Simulation summary

With MS2, we obtain for Al8P3As5 (space group Pm) an electron effective mass of 0.32 electron masses.
Calculations on Al6AsSb5 (space group Pm) with PBEsol yield an electron effective mass of 0.13 electron masses.
With PBEsol, we obtain for InAl2GaAs3Sb (space group P1) an electron effective mass of 0.04 electron masses.
With PBE, we obtain for ScInAlN3 (space group I4mm) (remark: doubtful) an electron effective mass of 0.31 electron masses.
With PBE, we obtain for SiC (space group P3m1) (+3% (10-10) biaxial strain) an electron effective mass of 0.37 electron masses. In the lab, unstrained SiC (α, P63mc) shows an electron mass of 0.6 m_e (averaged effective mass).
With GFN1-xTB (tight binding), we obtain for ordered Ge0.5Si0.5C (space group P-4m2) an electron effective mass of 0.38 electron masses.
With r2SCAN, we obtain for GaInO3 (space group P6_3/mmc) (fixed ScInO3 cell) an electron effective mass of 0.18 electron masses.
With r2SCAN+D3(BJ)-ATM, we obtain for hexagonal GaN (-1.5% (0001) biaxial strain) an electron effective mass of 0.19 electron masses. When unstrained GaN (P63mc) is measured, the electron mass is 0.22 m_e (300 K, experimental literature value).
With r2SCAN, we obtain for Ba2ZnN2 (space group I4/mmm) (-3% (100) biaxial strain) an electron effective mass of 0.56 electron masses.
With PBEsol, we obtain for ordered Sn0.25Si0.75O2 (space group C2) ((001)-plane biaxial strain: -3.6%, cell clamped out of plane) an electron effective mass of 0.70 electron masses.
Calculations on In2GaAlP4 (space group R3m) with PBE yield an electron effective mass of 0.10 electron masses.
With rev-vdW-DF2, we obtain for CrMoO6 (space group P2_1/m) (-0.75% (001) biaxial strain) an electron effective mass of 1.47 electron masses.
Calculations on ordered In0.75Al0.25N (space group P3m1) with LAK yield an electron effective mass of 0.11 electron masses.
Calculations on InGa3AlP5 (space group R3m) with PBEsol yield an electron effective mass of 0.16 electron masses.
Calculations on MgCdZn2O4 (space group P3m1) (+1.5% (0001) biaxial strain) with PBE+D3(BJ) yield an electron effective mass of 0.17 electron masses.
With PBE+U, we obtain for rutile-type VF2 (-0.5% (001) biaxial strain) an electron effective mass of 0.54 electron masses.
Calculations on ordered MgCl1.5Br0.5 (space group P3m1) with PBE+D4 yield an electron effective mass of 0.36 electron masses.
With AM05, we obtain for GaScAl2O6 (space group R3) (-1.5% biaxial strain in the (0001) plane) an electron effective mass of 0.47 electron masses.
With PBEsol, we obtain for CdZnTiSe4 (space group I-4) (-1.5% (001) biaxial strain) (remark: doubtful) an electron effective mass of 0.94 electron masses.
Calculations on ordered Sn0.5Si0.5O2 (space group P-6m2) with LDA yield an electron effective mass of 0.57 electron masses.
Calculations on In8Te2Se3S3 (space group Cm) with PBEsol+D3(BJ) yield an electron effective mass of 0.09 electron masses.
Calculations on ScGaAlN3 (space group I4mm) with PBE (remark: doubtful) yield an electron effective mass of 0.28 electron masses.
With PBEsol, we obtain for Ruddlesden-Popper Sr2SnO4 (space group I4/mmm) (+1% (001) biaxial strain) an electron effective mass of 0.35 electron masses.
With PBEsol, we obtain for In2AlGaN4 (space group P3m1) (under uniaxial strain of +0.8% in the [11-20] direction) an electron effective mass of 0.10 electron masses.